DFT results

WC gives O₃Pr₂ in P3̄m1, trigonal (uniaxially strained by -0.5% along [0001]) a calculated bandgap energy of 0.00 eV. Measurements on unstrained O3Pr2 (hexagonal, P-3m1) find a band gap of 3.8 eV.
DFT-LDA predicts that GaIn₂N₃ in Cm, monoclinic (remark: doubtful: so small a gap may close between the k-points) has a calculated bandgap energy of 0.04 eV.
DFT (PBEsol) gives Fe₃Mn₂ in Fmmm, orthorhombic a calculated bandgap energy of 0.00 eV.
DFT (r2SCAN) gives Cl₃CsSr in P1, triclinic a calculated bandgap energy of 5.66 eV.
DFT (PBEsol) gives CdGeO₆Ti₂ in R3, rhombohedral (lattice parameters set to MgGeTi₂O₆ values) a calculated bandgap energy of 1.21 eV.
DFT-LDA gives RuMoS5 in I4mm a calculated bandgap energy of 0.00 eV.
WC gives C₂CrTi₃ in P6₃/mmc, hexagonal a calculated bandgap energy of 0.00 eV.
DFT-LDA predicts that O₄RuTa in Cmmm, orthorhombic has a calculated bandgap energy of 0.00 eV.
DFT (PBE) predicts that ordered Mg₀.₈Zn₀.₂O in R3̄m, rhombohedral (+3% biaxial strain parallel to (101̄0), zero out-of-plane strain) has a calculated bandgap energy of 2.74 eV.
DFT (PBEsol) gives rock-salt CaS in Fm-3m (-1% uniaxial strain along [001]) a calculated bandgap energy of 2.24 eV. When unstrained CaS (NaCl type, Fm-3m) is measured, the band gap is 4.43 eV (single crystal, 2 K, indirect, X conduction band to Γ valence band).
HSE03 gives CaO₆SrTi₂ in P4mm, tetragonal a calculated bandgap energy of 3.09 eV.
DFT-LDA predicts that Al₂S₃ in R3̄, rhombohedral has a calculated bandgap energy of 2.09 eV. In experiments on Al2S3 (α, P61), the band gap is 4.1 eV (300 K).
PBE+D3 gives Mg2PbSbBr3 in P4/mmm a calculated bandgap energy of 0.00 eV.
B3LYP predicts that BaO₆SrTiZr in F4̄3m, cubic has a calculated bandgap energy of 4.23 eV.
PBE0@PBE gives an ultrathin sheet of Bi₂SeTe₂ a calculated bandgap energy of 1.90 eV.
DFT-LDA gives AlO₄P in I4̄, tetragonal (biaxial ε_∥ = +2%, (001) plane) a calculated bandgap energy of 5.60 eV. Measurements on unstrained AlO4P (phase not stated) find an optical gap of 8.1 eV.
HSE06@PBE gives IrAsS in Pmn21 a calculated bandgap energy of 1.74 eV.
PBEsol0 predicts that ordered Cd₀.₇₅Zn₀.₂₅S in P4̄3m, cubic has a calculated bandgap energy of 2.87 eV.
DFT-LDA predicts that PtSb₃Sc₅ in P6₃/mcm, hexagonal (lattice parameters set to Sc₅NiSb₃ values) has a calculated bandgap energy of 0.00 eV.
HSEsol gives BiCuSe₂ in R3̄m, rhombohedral a calculated bandgap energy of 0.54 eV.
GFN1-xTB (tight binding) gives ordered Sn₀.₁₂₅Ge₀.₈₇₅ in P3m1, trigonal (+3% biaxial strain parallel to (0001), zero out-of-plane strain) a calculated bandgap energy of 0.00 eV. Measurements on Sn0.125Ge0.875 (alloy, Fd-3m) find a band gap of 0.46 eV (film, 295 K, photoluminescence peak).
DFT (PBE) predicts that ordered Sn₀.₅Ge₀.₅O₂ in Cmmm, orthorhombic (uniaxially strained by -1.5% along [001]) has a calculated bandgap energy of 0.15 eV.
HSE06@PBE predicts that ordered Cs₀.₈K₀.₂F in C2/m, monoclinic has a calculated bandgap energy of 7.32 eV.
HSE06@PBE predicts that SrGeCl4 in P4/nmm has a calculated bandgap energy of 4.11 eV.